DFT results

## O6 Pb1 W2 in P4/mmm, #123, non-spin-polarized
r2SCAN results
atomic volume: 13.2 Å³/atom

## Cu1 Ge1 O3 in Pnma, #62
r2SCAN+U+rVV10 results
atomic volume: 10.5 Å³/atom
experiment: Cu1 Ge1 O3 (Pmma): volume 11.98 Å³/atom (diffraction)